Fe7Mo6 μ phase: calculated and measured properties

Lattice constant a
- calculated, LDA: 4.652 Å
- measured: 4.754 Å (μ, X-ray diffraction)
- measured: 4.76 Å (hR13, hexagonal axes)

Lattice constant c
- calculated, LDA: 25.19 Å
- measured: 25.68 Å (D8_5 type)
- measured: 25.753 Å (diffraction)